Computed values

TiSn2Pt2Se10 [P3m1] | r2SCAN+rVV10 | unit-cell parameter a: 3.738 angstrom | lattice parameter c: 28.98 angstrom
W3Al8 [C2/m], (100) surface, 8.9 Å film | LDA | calculated band gap E_g: 0.0 eV
Ga2ZnBa8 [C2/m, no. 12] | PBEsol | DOS near E_F (about ±0.4 eV): 1.018 states/eV per atom | polycrystalline shear modulus in the Voigt-Reuss-Hill approximation: 9.42 GPa | VRH Young's modulus: 23.45 GPa | Poisson's ratio (Voigt–Reuss–Hill average): 0.244 | polycrystalline longitudinal sound velocity: 2.377 km s⁻¹ | transverse acoustic velocity v_T in polycrystalline form: 1.383 km s⁻¹
Zr4InGeN2 [P-6m2] | r2SCAN+SOC (remark: doubtful: it includes the strain energy of another functional's geometry) | formation energy from the elements: -1.3 eV/atom
GaScY6N8 [R-3m, no. 166], neutral Li interstitial, pure-element reservoirs, 48-atom supercell | mBEEF (remark: doubtful: it includes the strain energy of another functional's geometry) | defect formation energy: 1.6 eV
Sn2CaSr3O8 [Amm2, no. 38] | HSE06 (remark: doubtful: the cell and its end members may not have kept one structure) | formation energy referenced to the I4/mmm phases of Sr2SnO4 and Ca2SnO4: 6.751 meV per atom
Ga4MgBa [P6/mmm, no. 191] | LDA (remark: doubtful: it includes the strain energy of another functional's geometry) | formation energy from the elements: -0.4 eV/atom
TaHf2C2N (11-20) [P3m1, no. 156], 9.6 Å thick film | HSE06 | work function φ: 3.3 eV
NiCo14Ir [P4/mmm, no. 123], Ga dopant on a Co site (site 5 of 5), 1 in every 28 substituted | r2SCAN | substitution energy: -0.3 eV
HgGeSe [Pmn21], (100) surface, 7.8 Å film | HISS | calculated band gap E_g: 0.7 eV
In4Ca3Ge2 [P31m, no. 157], Al dopant on an In site (12-fold site), 1 in every 12 substituted | PBEsol | substitution energy: 0.1 eV
HfRhGe [P-62m] | r2SCAN | unit-cell parameter a: 6.573 angstrom | lattice parameter c: 3.921 angstrom | crystallographic density D_x: 12.02 g cm⁻³ | average nearest-neighbor distance ⟨d_NN⟩: 2.606 angstrom | minimum distance between any two atoms: 2.519 angstrom [experiment: a = 6.591, c = 3.882 Å (X-ray powder diffraction)]
TiZrHf4N6 [P3, no. 143] | r2SCAN | unit-cell parameter a: 5.405 angstrom | lattice parameter c: 5.396 angstrom
Au2CuSn3 [C2/m] | r2SCAN+SOC | DOS near E_F (about ±0.4 eV): 0.352 states/eV per atom
AgNi3Co4 [P2/m, no. 10], neutral Ni on the Ag site, simulation box of 32 atoms | r2SCAN | mean radial displacement of the defect's first coordination shell (positive outward): -0.067 angstrom | maximum atomic displacement in the host lattice: 0.091 angstrom
AgAuTa (1 1 0) [P4/nmm, no. 129], 4.0 Å thick film | r2SCAN+SOC (remark: doubtful: it includes the strain energy of another functional's geometry) | E_surf: 1.7 J/m2